Simulation summary

When MoSe2 (3-layer polytype, R3m) is measured, the optical gap is 1.51 eV (nanostructure, 2 layers, photoluminescence).
Q: What does HSE06+D3 give for 3R-MoSe2 (+2% [0001] uniaxial strain, lateral dimensions fixed)?
A: The theoretical band gap is 1.6 eV.

When unstrained MgCu2SiS4 (Pmn21) is measured, the band gap is 3.2 eV (powder, UV/Vis/NIR diffuse reflectance).
Q: What does HSE06 give for orthorhombic MgCu2SiS4 (space group Pmn21) ((001)-plane biaxial strain: +0.5%)?
A: The theoretical band gap is 3.1 eV.

Task: estimate the MACE-MPA-0+D3(BJ) (machine-learned potential) result for C4H9NO4Se (space group Pc) (at 2 GPa).
Answer: atomic volume 9 Å3/atom

Task: estimate the PET-OMat-S (machine-learned potential) result for tetragonal TaRhAuZn (space group I-4m2).
Answer: elastic constant C44 49.58 GPa and Poisson's ratio νH in the Hill approximation 0.391

Task: estimate the HSE06 result for trigonal ScInAlN3 (space group P3m1) (uniaxial strain ∥ [0001]: -2.4%).
Answer: theoretical lowest direct bandgap 2.063 eV

Task: estimate the LDA result for rhombohedral Na2CdMnCl6 (space group R3).
Answer: theoretical band gap 1.4 eV

Task: estimate the PBEsol result for rhombohedral IrCo4Al2 (space group R3m) (in the IrCo4Ni2 lattice).
Answer: N(E) within ~0.2 eV of EF 0.985 states/eV per atom, spin polarization ratio near the Fermi energy -31.92 % and maximum site-projected spin moment 1.501 μB

Q: What does PBEsol give for monoclinic MgHfNbC (space group P2/m)?
A: The N(E) within ~0.2 eV of EF is 0.669 states/eV per atom, the Voigt–Reuss–Hill shear modulus is 54.76 GPa, the Hill Young's modulus EH is 141.0 GPa, the Poisson's ratio νH in the Hill approximation is 0.288, the longitudinal wave speed cL in a polycrystal is 4.887 km s⁻¹ and the transverse elastic wave velocity in the polycrystal is 2.668 km s⁻¹.

Task: estimate the HSE06 result for tetragonal MgGa6Al (space group P4/mmm) (at 10 gigapascals) (remark: doubtful: the k-mesh, or the interpolation on it, may be too coarse).
Answer: N(E) within ~0.2 eV of EF 0.287 states/eV per atom

Experiment gives Mo2S3 (P21/m) a volume of 16.48 Å³/atom (diffraction).
Q: What does r2SCAN give for monoclinic Mo2S3 (space group P21/m)?
A: The atomic volume is 17 Å3/atom.

Q: What does PBEsol give for Pt6GaSn (space group Fm-3m) (at 9 GPa)?
A: The N(E) within ~0.2 eV of EF is 0.468 states/eV per atom.

Q: What does SevenNet-l3i5 (machine-learned potential) give for monoclinic Ga4Al2N5P (space group Cm)?
A: The formation energy from the elements is -0.6 eV atom⁻¹.

Task: estimate the rev-vdW-DF2 result for trigonal Hf2NbTe6 (space group P-31m) (ordering with P-31m symmetry, 67% of pairs unlike).
Answer: N(E) within ~0.4 eV of EF 0.540 states/eV per atom

Q: What does r2SCAN give for tetragonal PdNiInBi (space group P4mm)?
A: The atomic volume is 19 Å3/atom.

Q: What does r2SCAN+D3(BJ) give for VS3 (space group Cmcm) (on the lattice of NbS3)?
A: The ⟨dNN⟩ is 2.195 Å and the average distance from the V site to its 8 nearest neighbors is 2.475 Å.

Q: What does PBEsol give for trigonal Pb4Zn2Se5Te (space group P3m1)?
A: The atomic volume is 32 Å3/atom.